{"compound": "Zr4RhSi", "space_group": "Cmmm", "method": "r²SCAN", "calculated E_g [eV]": 0.00}
{"compound": "orthorhombic NbCoB2", "space_group": "No. 62", "method": "r²SCAN", "calculated E_g [eV]": 0.00}
{"compound": "tetragonal Zr3SiO8", "space_group": "No. 121", "method": "r2SCANh", "calculated E_g [eV]": 5.45}
{"compound": "orthorhombic ordered Ba0.5Sr0.5PbO3", "space_group": "No. 26", "method": "DD-RSH-CAM with spin-orbit coupling", "calculated E_g [eV]": 1.39}
{"compound": "chalcopyrite LiInTe2", "space_group": "I-42d", "method": "HSE", "calculated E_g [eV]": 2.24, "experiment": "band gap 1.46 eV (chalcopyrite)"}
{"compound": "Cu2FeI4", "space_group": "I-42m", "method": "HSE", "calculated E_g [eV]": 2.50}
{"compound": "tetragonal ordered CdSn0.5Si0.5P2", "space_group": "No. 82", "method": "r2SCANh", "calculated E_g [eV]": 2.11}
{"compound": "orthorhombic Ga4GeO7", "space_group": "No. 31", "method": "DD-r2SCANH with spin-orbit coupling", "calculated E_g [eV]": 5.48}
{"compound": "orthorhombic Ga2AlN3", "space_group": "No. 44", "method": "G0W0 with spin-orbit coupling", "calculated E_g [eV]": 4.16, "experiment": "Ga2AlN3 (alloy, P63mc): band gap 4.09 eV (film, photoluminescence peak)"}
{"compound": "pauflerite (VO(SO4))", "method": "HSE", "calculated E_g [eV]": 3.37}
{"compound": "Zr4CoGa", "space_group": "P4/mcc", "method": "r²SCAN", "calculated E_g [eV]": 0.00}
{"compound": "Sr4PtO6", "space_group": "R-3c", "method": "G0W0 with spin-orbit coupling", "calculated E_g [eV]": 4.41}